According to DFT-PBE, InScO₃ (Pna2₁) has a volume per atom of 12.2 Å³ per atom. According to MACE-MPA-0 (machine-learned potential), thortveitite-type magnesium pyrophosphate has a volume per atom of 11.0 Å³ per atom. In the lab, Mg2P2O7 (C2/m) shows a volume of 10.69 Å³/atom (diffraction). At the MACE-MPA-0 (machine-learned potential) level, GeSiO₄ (C222₁) shows a volume per atom of 15.7 Å³ per atom. At the PBE+D3(BJ) level, 1T-vanadium ditelluride shows a volume per atom of 23.3 Å³ per atom. In experiments on VTe2 (C2/m), the volume is 24.47 Å³/atom (diffraction). At the MACE-MPA-0 (machine-learned potential) level, cotunnite-type CaH2 (Pnma) shows a volume per atom of 12.0 Å³ per atom. Experiment gives it a volume of 11.98 Å³/atom (diffraction). At the PET-OMAD-S+D3(BJ) (machine-learned potential) level, Al2AsSb (P-4m2) shows a volume per atom of 25.1 Å³ per atom. According to DFT-r2SCAN, BaMg2 (P63/mmc) has a volume per atom of 33.8 Å³ per atom. In experiments on BaMg2 (P63/mmc), the volume is 34.04 Å³/atom (293 K, diffraction). At the PBE+D3(BJ) level, Sn₂ZrHfS₈ (Pm) shows a volume per atom of 22.3 Å³ per atom. At the DFT-PBEsol level, BaC₂N₂S₂ (C2/c) shows a volume per atom of 21.0 Å³ per atom. As measured, it has a volume of 21.29 Å³/atom (diffraction). According to PET-OMat-S (machine-learned potential), YThP4 (Pmn21) has a volume per atom of 20.4 Å³ per atom. According to MACE-MPA-0 (machine-learned potential), face-centered cubic cesium has a volume per atom of 132.7 Å³ per atom. Experimentally, Cs (Im-3m) has a volume of 111.66 Å³/atom (78 K, diffraction). According to WC, Sr2Pt3O8 (R-3m) has a volume per atom of 14.3 Å³ per atom.